Relaxed structures from a DFT study of Se on O's site in Pb2ZrTiO6 (R3m)

They can include metastable forms and reference structures, such as a clean host or a free molecule. Learned potentials proposed many of the starting structures, and made any amorphous part.

A periodic cell (35 O, 12 Pb, 1 Se, 6 Ti and 6 Zr atoms, charge +1, net moment 1 μB), relaxed in HSE06 with forces of up to 0.17 eV/Å left:
60
Lattice="5.7339 -6.621 -4.7477 -2.867 8.2762 -4.7477 5.7339 6.621 4.7477" pbc="T T T"
O 4.191 2.431 -7.641
Ti 2.887 1.702 -6.201
O 5.681 -1.643 -5.35
O 4.407 0.925 -5.325
O 2.902 3.284 -5.255
O 7.21 5.852 -5.317
O 4.536 5.558 -5.177
Se 1.625 6.33 -5.205
Pb 5.778 3.344 -4.911
Pb 8.577 8.264 -4.755
Pb 0.006 3.326 -4.738
Zr 5.663 -0.034 -3.859
Zr 8.59 4.951 -3.901
Zr 3.082 4.873 -3.616
O 3.927 -0.654 -3.069
O 4.214 9.078 -2.988
O 7.136 3.994 -2.857
O 1.469 8.853 -2.856
O 7.084 -1.178 -2.842
O 0.148 1.731 -2.836
O 4.496 3.735 -2.841
O 1.438 4.093 -2.815
O 8.705 6.652 -2.822
O 7.188 8.986 -2.787
O 6 1.494 -2.629
Pb 2.72 1.624 -2.586
O 3.181 6.541 -2.55
Pb 5.963 -3.377 -2.467
Pb 8.451 1.736 -2.491
Pb -0.131 6.574 -2.488
Pb 5.677 6.919 -2.517
Ti 2.447 -1.544 -1.762
Ti 8.583 -1.669 -1.457
Ti 0.009 3.295 -1.462
Ti 5.766 3.377 -1.479
Ti 2.782 8.227 -1.528
O 2.464 0.126 -0.747
O 8.422 -0.035 -0.591
O 5.649 4.977 -0.624
O 4.459 7.733 -0.575
O 2.784 9.948 -0.64
O 4.246 12.452 -0.587
O 10.118 2.439 -0.516
O 7.252 2.544 -0.508
O 1.456 2.645 -0.467
O 7.314 7.378 -0.479
O 4.482 2.325 -0.44
O 1.57 7.394 -0.435
Pb 8.508 5.189 -0.256
Pb 5.967 0.411 -0.208
Pb 2.674 4.897 -0.029
Zr 2.886 1.556 0.805
Zr 5.523 6.674 0.813
Zr 8.688 1.812 0.913
O 7.01 5.61 1.713
O 4.074 5.791 1.849
O 4.415 10.674 1.821
O 2.967 3.263 1.928
O 8.636 3.442 1.985
Pb 5.521 3.232 2.244

A periodic cell (35 O, 12 Pb, 1 Se, 6 Ti and 6 Zr atoms), relaxed in HSE06:
60
Lattice="5.7339 -6.621 -4.7477 -2.867 8.2762 -4.7477 5.7339 6.621 4.7477" pbc="T T T"
O 4.196 2.432 -7.613
Pb 3.116 4.911 -7.159
Ti 2.92 1.689 -6.201
O 5.748 -1.637 -5.342
O 4.352 0.855 -5.318
O 7.143 5.817 -5.27
O 2.922 3.236 -5.221
O 4.433 5.636 -5.238
Se 1.387 5.999 -5.162
Pb 5.895 3.228 -4.786
Pb 0.173 3.358 -4.752
Pb 8.572 8.259 -4.756
Zr 5.645 -0.054 -3.851
Zr 8.642 4.956 -3.907
Zr 3.134 4.913 -3.657
O 3.995 -0.716 -2.985
O 8.644 6.691 -2.872
O 1.482 8.888 -2.921
O 4.21 9.125 -2.902
O 7.103 -1.084 -2.833
O 5.96 1.632 -2.818
O 4.555 3.851 -2.844
O 1.549 4.014 -2.772
O 7.215 4.021 -2.847
O 7.182 9.034 -2.792
O 3.132 6.627 -2.667
Pb 2.718 1.706 -2.539
Pb 8.413 1.701 -2.459
Pb 5.844 6.863 -2.467
Pb -0.026 6.59 -2.442
Ti 2.464 -1.487 -1.78
Ti -0.008 3.293 -1.473
Ti 2.847 8.223 -1.526
Ti 8.627 -1.664 -1.437
Ti 5.737 3.338 -1.435
O 2.489 0.122 -0.72
O 4.107 12.519 -0.698
O 7.222 2.496 -0.564
O 10.068 2.504 -0.552
O 5.702 4.965 -0.585
O 7.238 7.399 -0.556
O 4.376 7.633 -0.568
O 2.775 9.953 -0.63
O 8.511 -0.029 -0.543
O 4.389 2.391 -0.515
O 1.427 2.626 -0.456
O 1.514 7.427 -0.517
Pb 8.465 5.095 -0.205
Pb 5.885 0.178 -0.114
Pb 2.667 4.851 0.001
Zr 2.869 1.578 0.822
Zr 5.511 6.682 0.828
Zr 8.636 1.766 0.899
O 7.077 5.74 1.67
O 8.464 3.487 1.83
O 4.51 10.768 1.805
O 2.916 3.307 1.897
O 4.111 5.778 1.896
O 5.862 8.347 1.942
Pb 5.624 3.195 2.265

A periodic cell (35 O, 12 Pb, 1 Se, 6 Ti and 6 Zr atoms, charge +1, net moment 1 μB), relaxed in HSE06 with forces of up to 0.11 eV/Å left:
60
Lattice="5.7339 -6.621 -4.7477 -2.867 8.2762 -4.7477 5.7339 6.621 4.7477" pbc="T T T"
O 4.181 2.447 -7.631
Ti 2.901 1.702 -6.206
O 5.664 -1.649 -5.343
O 4.374 0.898 -5.334
O 7.202 5.863 -5.317
O 2.872 3.273 -5.246
O 4.515 5.563 -5.203
Se 1.605 6.302 -5.222
Pb 5.842 3.272 -4.834
Pb 8.564 8.255 -4.758
Pb 0.064 3.327 -4.727
Zr 5.671 -0.037 -3.854
Zr 8.609 4.952 -3.9
Zr 3.098 4.889 -3.635
O 3.93 -0.635 -3.057
O 4.187 9.126 -2.971
O 0.149 1.747 -2.86
O 8.669 6.671 -2.853
O 1.473 8.859 -2.895
O 7.081 -1.146 -2.838
O 4.484 3.763 -2.824
O 7.129 4.039 -2.849
O 1.434 4.123 -2.82
O 7.172 8.992 -2.796
O 5.987 1.572 -2.742
Pb 2.745 1.642 -2.569
O 3.173 6.578 -2.599
Pb 5.998 -3.383 -2.454
Pb 8.473 1.714 -2.462
Pb -0.053 6.579 -2.468
Pb 5.774 6.883 -2.496
Ti 2.442 -1.534 -1.772
Ti 0.004 3.303 -1.467
Ti 5.763 3.366 -1.473
Ti 2.816 8.218 -1.529
Ti 8.592 -1.669 -1.445
O 2.46 0.123 -0.741
O 8.431 -0.037 -0.569
O 5.634 4.969 -0.612
O 4.432 7.723 -0.576
O 2.743 9.945 -0.633
O 4.23 12.447 -0.613
O 4.469 2.305 -0.472
O 10.101 2.437 -0.537
O 7.235 2.515 -0.531
O 1.452 2.646 -0.482
O 1.532 7.385 -0.499
O 7.28 7.368 -0.521
Pb 8.532 5.19 -0.245
Pb 5.945 0.377 -0.138
Pb 2.697 4.879 -0.009
Zr 2.875 1.554 0.804
Zr 5.525 6.673 0.809
Zr 8.681 1.811 0.911
O 7.012 5.631 1.706
O 4.416 10.678 1.823
O 2.956 3.289 1.893
O 8.621 3.466 1.947
O 4.07 5.817 1.856
Pb 5.534 3.213 2.259

A periodic cell (35 O, 12 Pb, 1 Se, 6 Ti and 6 Zr atoms, charge +6), relaxed in DD-RSH-CAM with forces of up to 0.18 eV/Å left:
60
Lattice="5.7339 -6.621 -4.7477 -2.867 8.2762 -4.7477 5.7339 6.621 4.7477" pbc="T T T"
O 4.131 2.522 -7.596
Ti 2.865 1.784 -6.286
O 5.723 -1.674 -5.37
O 4.296 0.787 -5.336
O 2.791 3.325 -5.315
O 4.214 5.825 -5.337
O 7.178 5.884 -5.286
Pb 5.976 2.958 -4.902
Pb 0.071 3.424 -4.782
Zr 8.544 4.897 -4.08
Zr 5.677 -0.12 -3.851
Se 1.224 7.227 -3.864
Zr 3.119 4.817 -3.822
O 1.362 4.224 -3.076
O 1.41 8.714 -3.028
O 7.211 -1.022 -2.896
O 4.291 8.924 -2.88
O 7.206 8.859 -2.885
O 5.73 1.603 -2.789
O 7.166 3.979 -2.823
O 2.705 6.644 -2.801
O 8.77 6.594 -2.837
O 3.033 -3.267 -2.654
O 4.392 3.926 -2.725
O 4.244 -0.878 -2.624
Pb 5.791 6.931 -2.583
Pb 5.952 -3.248 -2.542
Pb 3.181 1.687 -2.473
Pb 8.657 1.759 -2.462
Pb -0.603 6.19 -2.289
Ti 2.63 -1.665 -1.801
Ti 8.593 -1.669 -1.497
Ti -0.022 3.166 -1.512
Ti 5.788 3.364 -1.508
Ti 2.94 8.237 -1.487
O 2.72 9.88 -0.656
O 8.526 -0.03 -0.615
O 1.448 2.497 -0.586
O 7.2 7.346 -0.605
O 4.271 7.367 -0.587
Pb 6.18 0.306 -0.53
O 4.39 2.38 -0.499
O 7.219 2.409 -0.526
O 10.115 2.397 -0.543
O 5.864 4.851 -0.464
O 1.489 7.47 -0.47
O 4.448 12.367 -0.499
Pb 8.265 5.15 -0.436
O 2.892 -0.18 -0.308
Pb 2.768 5.192 -0.166
Zr 2.763 1.755 0.77
Zr 5.67 6.719 0.829
Zr 8.628 1.751 0.952
O 4.243 5.666 1.832
O 7.176 5.704 1.866
O 5.692 8.421 1.867
O 4.383 10.774 1.907
O 2.951 3.286 1.995
Pb 5.438 3.514 2.009
Pb 5.713 6.584 4.715

A periodic cell (35 O, 12 Pb, 1 Se, 6 Ti and 6 Zr atoms, charge +5, net moment 1 μB), relaxed in DD-RSH-CAM with forces of up to 0.20 eV/Å left:
60
Lattice="5.7339 -6.621 -4.7477 -2.867 8.2762 -4.7477 5.7339 6.621 4.7477" pbc="T T T"
O 4.125 2.462 -7.586
Ti 2.868 1.761 -6.259
O 5.702 -1.744 -5.292
O 2.709 3.361 -5.324
O 4.207 5.804 -5.335
O 7.166 5.841 -5.304
O 4.178 0.826 -5.221
Pb 6.007 3.015 -4.849
Pb 0.087 3.365 -4.761
Se 1.432 7.317 -4.063
Zr 8.577 4.951 -4.039
Zr 5.669 -0.113 -3.908
Zr 3.099 4.787 -3.814
O 1.352 4.15 -2.975
O 1.411 8.712 -3.043
O 7.204 -1.011 -2.876
O 7.156 3.964 -2.858
O 2.768 6.652 -2.858
O 7.18 8.884 -2.9
O 5.729 1.593 -2.775
O 8.612 6.558 -2.761
O 4.278 8.967 -2.833
O 4.399 3.922 -2.749
O 3.065 -3.292 -2.589
Pb 5.839 -3.211 -2.556
O 4.288 -0.942 -2.627
Pb 5.811 6.916 -2.597
Pb 8.757 1.871 -2.494
Pb 3.175 1.658 -2.447
Pb -0.473 6.277 -2.35
Ti 2.632 -1.664 -1.791
Ti 8.588 -1.705 -1.5
Ti 0.013 3.216 -1.506
Ti 5.776 3.373 -1.483
Ti 2.944 8.245 -1.503
Pb 6.278 0.332 -0.726
O 2.694 9.867 -0.653
O 8.583 -0.069 -0.576
O 1.447 2.454 -0.577
O 7.142 7.398 -0.593
O 4.401 2.428 -0.491
O 10.135 2.37 -0.527
O 7.241 2.473 -0.517
O 5.859 4.9 -0.517
Pb 8.312 5.197 -0.504
O 1.445 7.439 -0.492
O 4.229 7.37 -0.549
O 4.435 12.397 -0.479
O 2.968 -0.124 -0.412
Pb 11.324 0.043 -0.068
Pb 2.785 5.19 -0.126
Zr 2.725 1.715 0.799
Zr 5.674 6.689 0.829
Zr 8.596 1.764 0.967
O 4.243 5.628 1.83
O 7.194 5.687 1.858
O 5.678 8.369 1.888
O 4.321 10.673 1.918
O 2.965 3.263 1.995
Pb 5.421 3.443 2.05

A periodic cell (35 O, 12 Pb, 1 Se, 6 Ti and 6 Zr atoms, charge +4), relaxed in DD-RSH-CAM with forces of up to 0.17 eV/Å left:
60
Lattice="5.7339 -6.621 -4.7477 -2.867 8.2762 -4.7477 5.7339 6.621 4.7477" pbc="T T T"
O 4.175 2.483 -7.615
Ti 2.802 1.676 -6.287
O 4.289 0.752 -5.357
O 7.092 5.614 -5.38
O 5.786 -1.692 -5.343
O 2.796 3.243 -5.305
O 4.289 5.617 -5.343
Pb 5.956 3.174 -5.113
Se 1.545 7.148 -4.14
Zr 8.54 5.022 -3.999
Zr 5.706 -0.079 -3.911
Zr 3.072 4.673 -3.858
O 4.088 -0.816 -2.886
O 1.384 4.047 -2.913
O 2.755 6.629 -2.947
O 7.193 8.891 -2.861
O 4.274 8.981 -2.861
O 7.115 -1.022 -2.799
O 7.176 3.978 -2.772
O 8.731 6.648 -2.822
O 2.962 -3.251 -2.659
O 4.408 3.945 -2.71
Pb 6.062 -3.351 -2.595
O 5.755 1.503 -2.611
Pb 5.636 6.988 -2.625
Pb 8.744 1.943 -2.53
Pb 3.097 1.56 -2.424
Pb -0.431 6.294 -2.374
O 1.476 9.426 -2.41
Ti 2.561 -1.6 -1.801
Ti 8.578 -1.698 -1.535
Ti 0.103 3.214 -1.522
Ti 5.812 3.43 -1.549
Ti 2.854 8.372 -1.405
O 2.708 -0.025 -0.664
Pb 6.227 0.408 -0.672
O 4.275 7.347 -0.65
O 7.211 7.332 -0.572
O 8.443 -0.15 -0.534
O 1.414 2.43 -0.549
O 7.191 2.376 -0.482
O 10.108 2.397 -0.539
O 5.789 4.847 -0.46
O 1.47 7.515 -0.467
O 4.331 12.407 -0.538
O 4.408 2.345 -0.438
Pb 8.428 5.225 -0.288
O 3.009 9.801 -0.31
Pb 0.069 0.153 -0.075
Pb 2.803 4.926 -0.077
Pb 5.678 10.022 -0.008
Zr 5.577 6.662 0.785
Zr 2.978 1.535 0.85
Zr 8.667 1.795 0.952
O 2.745 3.348 1.785
O 7.103 5.683 1.808
O 5.611 8.378 1.846
O 4.162 5.651 1.856
O 4.377 10.799 1.915
Pb 5.52 3.332 2.045

A periodic cell (35 O, 12 Pb, 1 Se, 6 Ti and 6 Zr atoms, charge +3, net moment 1 μB), relaxed in DD-RSH-CAM with forces of up to 0.12 eV/Å left:
60
Lattice="5.7339 -6.621 -4.7477 -2.867 8.2762 -4.7477 5.7339 6.621 4.7477" pbc="T T T"
O 4.18 2.451 -7.601
Ti 2.819 1.693 -6.27
O 7.116 5.579 -5.403
O 5.787 -1.741 -5.272
O 4.215 0.789 -5.275
O 2.762 3.281 -5.309
O 4.302 5.64 -5.333
Pb 5.98 3.156 -5.041
Pb -0.029 3.398 -4.747
Se 1.478 7.096 -4.199
Zr 8.566 5.034 -3.999
Zr 5.702 -0.069 -3.885
Zr 3.061 4.713 -3.854
O 2.717 6.628 -2.972
O 1.361 4.052 -2.894
O 7.204 8.919 -2.86
O 7.156 -0.985 -2.791
O 4.114 -0.811 -2.829
O 7.152 3.985 -2.81
O 8.641 6.635 -2.797
O 4.298 8.998 -2.84
O 5.728 1.593 -2.72
O 4.398 3.985 -2.712
Pb 6.083 -3.339 -2.579
O 2.997 -3.245 -2.641
Pb 5.669 6.991 -2.622
Pb 8.77 1.987 -2.539
O 1.496 9.398 -2.452
Pb 3.111 1.564 -2.449
Pb -0.419 6.315 -2.317
Ti 2.563 -1.6 -1.817
Ti 5.808 3.411 -1.557
Ti 8.61 -1.684 -1.514
Ti 0.111 3.219 -1.493
Ti 2.838 8.349 -1.436
O 2.683 -0.03 -0.69
Pb 6.267 0.395 -0.673
O 4.251 7.334 -0.641
O 7.165 7.359 -0.583
O 8.597 -0.181 -0.499
O 4.404 2.349 -0.462
O 1.428 2.418 -0.548
O 10.137 2.37 -0.523
O 7.246 2.46 -0.499
O 5.805 4.865 -0.499
O 1.426 7.497 -0.501
O 4.327 12.396 -0.537
Pb 8.369 5.235 -0.347
O 2.971 9.779 -0.324
Pb 0.01 0.168 -0.08
Pb 2.794 4.907 -0.066
Zr 2.973 1.5 0.843
Zr 5.573 6.657 0.783
Zr 8.666 1.81 0.954
O 2.753 3.328 1.764
O 7.12 5.661 1.772
O 4.185 5.611 1.853
O 5.622 8.359 1.851
O 4.337 10.729 1.926
Pb 5.501 3.297 2.056

A periodic cell (35 O, 12 Pb, 1 Se, 6 Ti and 6 Zr atoms, charge +2), relaxed in DD-RSH-CAM with forces of up to 0.21 eV/Å left:
60
Lattice="5.7339 -6.621 -4.7477 -2.867 8.2762 -4.7477 5.7339 6.621 4.7477" pbc="T T T"
O 4.158 2.447 -7.642
Ti 2.887 1.718 -6.204
O 5.69 -1.648 -5.366
O 4.385 0.908 -5.34
O 2.877 3.287 -5.257
O 7.195 5.843 -5.338
O 4.558 5.49 -5.221
Se 1.817 6.63 -5.187
Pb 5.769 3.389 -4.979
Zr 5.66 -0.062 -3.874
Zr 8.589 4.948 -3.918
Zr 3.064 4.883 -3.621
O 3.92 -0.655 -3.104
O 4.146 9.06 -3.125
O 7.077 -1.255 -2.91
O 7.111 3.957 -2.863
O 1.406 4.132 -2.863
O 4.461 3.729 -2.789
O 8.691 6.646 -2.84
O 1.4 8.853 -2.751
O 7.131 8.969 -2.783
O 2.942 -3.184 -2.667
Pb 2.676 1.611 -2.573
O 6.041 1.332 -2.455
Pb 8.519 1.717 -2.488
Pb -0.149 6.542 -2.492
O 3.142 6.519 -2.494
Pb 5.665 6.966 -2.511
Pb 5.939 -3.365 -2.446
Ti 2.493 -1.532 -1.736
Ti 8.582 -1.722 -1.517
Ti 0.008 3.295 -1.471
Ti 5.814 3.439 -1.52
Ti 2.736 8.197 -1.513
O 8.239 -0.062 -0.684
O 2.422 0.143 -0.73
O 5.677 4.954 -0.592
O 4.471 7.731 -0.591
O 2.806 9.946 -0.645
O 10.116 2.43 -0.513
O 7.268 2.523 -0.503
O 1.466 2.666 -0.506
O 7.319 7.372 -0.484
O 4.298 12.476 -0.539
O 4.59 2.201 -0.366
O 1.565 7.393 -0.378
Pb 6.081 0.554 -0.331
Pb 8.498 5.274 -0.262
Pb 2.659 4.889 -0.047
Pb 5.709 9.922 0.013
Pb 2.871 14.866 0.004
Zr 2.898 1.528 0.815
Zr 5.525 6.654 0.819
Zr 8.718 1.882 0.937
O 7.031 5.646 1.77
O 4.384 10.671 1.83
O 2.987 3.247 1.92
O 4.069 5.803 1.852
O 5.861 8.359 1.899
Pb 5.542 3.213 2.257

A periodic cell (35 O, 12 Pb, 1 Se, 6 Ti and 6 Zr atoms, charge +1, net moment 1 μB), relaxed in DD-RSH-CAM with forces of up to 0.12 eV/Å left:
60
Lattice="5.7339 -6.621 -4.7477 -2.867 8.2762 -4.7477 5.7339 6.621 4.7477" pbc="T T T"
O 4.209 2.427 -7.626
Pb 3.208 4.884 -7.152
Ti 2.892 1.713 -6.218
O 4.327 0.81 -5.353
O 5.751 -1.657 -5.349
O 7.169 5.771 -5.315
O 2.94 3.249 -5.236
O 4.485 5.581 -5.227
Se 1.55 6.235 -5.212
Pb 5.82 3.252 -4.76
Pb 0.067 3.305 -4.691
Pb 8.592 8.241 -4.745
Zr 8.596 4.958 -3.898
Zr 5.658 -0.058 -3.847
Zr 3.109 4.901 -3.624
O 3.956 -0.672 -3.036
O 4.288 9.049 -2.96
O 8.665 6.683 -2.888
O 1.556 8.931 -2.918
O 7.118 -1.093 -2.821
O 5.945 1.616 -2.833
O 4.545 3.856 -2.805
O 7.21 3.971 -2.806
O 1.473 4.081 -2.825
O 7.203 9.029 -2.801
O 3.14 6.605 -2.624
Pb 2.714 1.625 -2.537
Pb 8.39 1.758 -2.483
Pb 5.712 6.997 -2.53
Pb -0.093 6.527 -2.439
Pb 2.649 11.488 -2.439
Ti 2.433 -1.541 -1.797
Ti -0.004 3.294 -1.477
Ti 2.801 8.209 -1.496
Ti 8.604 -1.637 -1.434
Ti 5.74 3.35 -1.431
O 2.484 0.111 -0.73
O 4.158 12.505 -0.659
O 10.082 2.485 -0.556
O 7.263 7.403 -0.556
O 4.401 7.667 -0.571
O 2.807 9.929 -0.618
O 8.51 -0.086 -0.511
O 4.441 2.312 -0.513
O 7.195 2.394 -0.546
O 1.441 2.61 -0.512
O 5.683 4.907 -0.523
O 1.504 7.424 -0.513
Pb 8.485 5.288 -0.257
Pb 5.949 0.34 -0.047
Pb 2.672 4.817 0.011
Zr 2.884 1.531 0.8
Zr 5.489 6.648 0.822
Zr 8.706 1.844 0.896
O 7.077 5.782 1.702
O 2.898 3.281 1.843
O 4.465 10.751 1.815
O 8.51 3.483 1.924
O 4.111 5.748 1.906
O 5.834 8.386 1.865

A periodic cell (35 O, 12 Pb, 1 Se, 6 Ti and 6 Zr atoms), relaxed in DD-RSH-CAM with forces of up to 0.12 eV/Å left:
60
Lattice="5.7339 -6.621 -4.7477 -2.867 8.2762 -4.7477 5.7339 6.621 4.7477" pbc="T T T"
O 4.21 2.406 -7.625
Pb 3.146 4.897 -7.134
Ti 2.928 1.694 -6.206
O 5.79 -1.647 -5.349
O 4.327 0.798 -5.342
O 7.135 5.778 -5.293
O 2.981 3.23 -5.24
O 4.42 5.671 -5.248
Se 1.374 5.95 -5.19
Pb 5.907 3.211 -4.736
Pb 0.166 3.353 -4.716
Pb 8.567 8.269 -4.733
Zr 8.643 4.962 -3.903
Zr 5.63 -0.069 -3.846
Zr 3.145 4.929 -3.654
O 4.009 -0.754 -2.991
O 5.926 1.645 -2.863
O 7.24 3.987 -2.855
O -1.212 4.175 -2.941
O 8.601 6.699 -2.899
O 1.509 8.931 -2.929
O 4.249 9.085 -2.898
O 7.128 -1.048 -2.84
O 4.576 3.91 -2.816
O 1.563 3.988 -2.804
O 7.199 9.058 -2.811
O 3.085 6.652 -2.698
Pb 2.694 1.723 -2.501
Pb 5.858 6.913 -2.454
Pb 8.38 1.695 -2.446
Pb 0.001 6.594 -2.412
Pb 2.738 11.474 -2.445
Ti 2.459 -1.48 -1.778
Ti -0.021 3.292 -1.474
Ti 2.849 8.223 -1.519
Ti 8.632 -1.654 -1.429
Ti 5.729 3.339 -1.42
O 2.523 0.108 -0.714
O 4.091 12.542 -0.714
O 7.203 2.434 -0.582
O 10.055 2.533 -0.554
O 7.223 7.431 -0.582
O 4.347 7.576 -0.571
O 2.806 9.943 -0.629
O 8.547 -0.044 -0.538
O 4.376 2.408 -0.526
O 1.421 2.592 -0.497
O 5.758 4.933 -0.54
O 1.492 7.451 -0.545
Pb 8.45 5.12 -0.183
Pb 5.89 0.141 -0.065
Pb 2.671 4.844 0.034
Zr 2.873 1.568 0.814
Zr 5.5 6.677 0.84
Zr 8.63 1.789 0.9
O 7.114 5.833 1.686
O 8.391 3.509 1.8
O 2.869 3.308 1.872
O 4.129 5.741 1.9
O 5.816 8.36 1.932

A periodic cell (36 O, 12 Pb, 6 Ti and 6 Zr atoms), relaxed in DD-RSH-CAM with forces of up to 0.14 eV/Å left:
60
Lattice="5.7339 -6.621 -4.7477 -2.867 8.2762 -4.7477 5.7339 6.621 4.7477" pbc="T T T"
O 4.183 2.436 -7.642
Ti 2.874 1.666 -6.237
O 5.75 -1.663 -5.354
O 4.282 5.782 -5.352
O 4.281 0.827 -5.334
O 2.853 3.291 -5.335
O 1.393 5.782 -5.349
O 7.137 5.776 -5.336
Pb 0.038 3.348 -4.736
Pb 5.734 3.327 -4.728
Pb 8.59 8.275 -4.731
Zr 5.687 -0.005 -3.876
Zr 2.882 4.979 -3.867
Zr 8.597 4.967 -3.876
O 4.196 -0.896 -2.888
O 7.219 -0.892 -2.897
O 5.768 1.735 -2.901
O 7.129 4.03 -2.895
O 1.347 4.116 -2.91
O 4.401 4.082 -2.881
O 2.837 6.72 -2.896
O 8.605 6.711 -2.905
O 4.236 9.013 -2.9
O 7.199 8.998 -2.892
O 1.514 9.072 -2.885
Pb 5.786 -3.261 -2.398
Pb 2.743 1.611 -2.407
Pb 8.394 1.727 -2.445
Pb 0.005 6.553 -2.405
Pb 5.738 6.797 -2.424
Ti 2.859 -1.667 -1.505
Ti 8.602 -1.625 -1.504
Ti -0.056 3.287 -1.499
Ti 5.666 3.344 -1.483
Ti 2.835 8.279 -1.497
O 2.828 -0.007 -0.6
O 8.571 -0.033 -0.582
O 1.416 2.486 -0.604
O 4.296 2.49 -0.58
O 7.143 2.46 -0.594
O 10.037 2.483 -0.575
O 5.748 4.932 -0.557
O 1.442 7.448 -0.588
O 4.285 7.44 -0.597
O 7.165 7.445 -0.598
O 2.861 9.915 -0.602
O 4.297 12.417 -0.601
Pb 5.736 0.032 0.016
Pb 2.792 4.934 0.01
Pb 8.505 4.999 0.01
Zr 2.849 1.639 0.879
Zr 8.592 1.681 0.864
Zr 5.664 6.632 0.873
O 2.818 3.394 1.837
O 7.228 5.783 1.846
O 8.538 3.419 1.852
O 4.196 5.709 1.875
O 5.775 8.378 1.859
O 4.388 10.709 1.859
Pb 5.72 3.333 2.352

A periodic cell (35 O, 12 Pb, 1 Se, 6 Ti and 6 Zr atoms, charge +1, net moment 1 μB), relaxed in HSE06 with forces of up to 0.11 eV/Å left:
60
Lattice="5.7339 -6.621 -4.7477 -2.867 8.2762 -4.7477 5.7339 6.621 4.7477" pbc="T T T"
O 4.194 2.434 -7.623
Ti 2.9 1.716 -6.214
O 5.743 -1.647 -5.351
O 4.327 0.825 -5.349
O 7.175 5.809 -5.308
O 2.912 3.27 -5.239
O 4.467 5.61 -5.226
Se 1.543 6.21 -5.23
Pb 5.864 3.2 -4.774
Pb 8.576 8.244 -4.76
Pb 0.093 3.323 -4.7
Zr 5.662 -0.066 -3.853
Zr 8.599 4.955 -3.895
Zr 3.122 4.9 -3.644
O 3.966 -0.671 -3.023
O 4.245 9.064 -2.954
O 8.63 6.69 -2.88
O 1.52 8.912 -2.921
O 7.11 -1.088 -2.822
O 5.95 1.622 -2.843
O 4.525 3.834 -2.802
O 7.196 3.992 -2.801
O 1.467 4.093 -2.838
O 7.183 9.027 -2.801
O 3.119 6.6 -2.631
Pb 2.754 1.627 -2.543
Pb 8.431 1.726 -2.472
Pb -0.051 6.547 -2.458
Pb 5.767 6.966 -2.528
Pb 6.065 -3.393 -2.445
Ti 2.428 -1.538 -1.789
Ti 0.001 3.294 -1.476
Ti 2.81 8.215 -1.516
Ti 8.6 -1.646 -1.43
Ti 5.749 3.358 -1.442
O 2.493 0.111 -0.718
O 7.196 2.396 -0.55
O 10.071 2.481 -0.562
O 7.243 7.401 -0.555
O 4.395 7.681 -0.579
O 2.769 9.944 -0.621
O 4.17 12.496 -0.637
O 8.512 -0.057 -0.519
O 4.433 2.311 -0.511
O 1.442 2.62 -0.502
O 5.687 4.92 -0.53
O 1.493 7.423 -0.52
Pb 8.504 5.252 -0.257
Pb 5.938 0.314 -0.083
Pb 2.692 4.843 0.003
Zr 2.875 1.543 0.798
Zr 5.504 6.672 0.81
Zr 8.681 1.826 0.899
O 7.078 5.781 1.699
O 4.462 10.758 1.815
O 2.917 3.296 1.864
O 8.52 3.481 1.922
O 4.109 5.777 1.887
O 5.838 8.393 1.87
Pb 5.518 3.215 2.287

A periodic cell (35 O, 12 Pb, 1 Se, 6 Ti and 6 Zr atoms, charge +1, net moment 1 μB), relaxed in DD-RSH-CAM with forces of up to 0.16 eV/Å left:
60
Lattice="5.7339 -6.621 -4.7477 -2.867 8.2762 -4.7477 5.7339 6.621 4.7477" pbc="T T T"
O 4.203 2.418 -7.635
Pb 3.214 4.875 -7.162
Ti 2.902 1.71 -6.219
O 5.745 -1.658 -5.355
O 4.32 0.803 -5.366
O 2.933 3.254 -5.252
O 7.172 5.795 -5.323
O 4.475 5.605 -5.238
Se 1.548 6.233 -5.237
Pb 5.863 3.203 -4.746
Pb 0.095 3.322 -4.672
Pb 8.576 8.236 -4.741
Zr 5.66 -0.062 -3.857
Zr 8.599 4.953 -3.894
Zr 3.115 4.904 -3.635
O 3.958 -0.655 -3.044
O 4.262 9.066 -2.955
O 5.944 1.627 -2.86
O 8.628 6.688 -2.9
O 1.537 8.923 -2.923
O 7.117 -1.085 -2.837
O 4.529 3.849 -2.796
O 7.189 3.986 -2.813
O 1.467 4.088 -2.842
O 7.193 9.03 -2.81
O 3.12 6.601 -2.632
Pb 2.751 1.63 -2.524
Pb 5.757 6.967 -2.499
Pb 8.435 1.708 -2.44
Pb -0.053 6.55 -2.431
Pb 2.649 11.487 -2.431
Ti 2.427 -1.531 -1.78
Ti -0.004 3.294 -1.472
Ti 2.815 8.211 -1.512
Ti 8.6 -1.649 -1.428
Ti 5.755 3.37 -1.446
O 2.49 0.112 -0.724
O 4.159 12.501 -0.653
O 7.192 2.388 -0.556
O 10.065 2.487 -0.563
O 7.246 7.41 -0.571
O 4.393 7.659 -0.58
O 2.776 9.932 -0.625
O 8.501 -0.061 -0.546
O 4.441 2.306 -0.523
O 1.435 2.609 -0.518
O 5.699 4.924 -0.536
O 1.488 7.423 -0.542
Pb 8.492 5.272 -0.235
Pb 5.943 0.352 -0.054
Pb 2.684 4.839 0.026
Zr 2.881 1.539 0.798
Zr 5.499 6.664 0.818
Zr 8.692 1.843 0.91
O 7.078 5.79 1.704
O 2.903 3.291 1.846
O 4.459 10.76 1.814
O 8.509 3.499 1.91
O 4.108 5.762 1.881
O 5.823 8.395 1.862
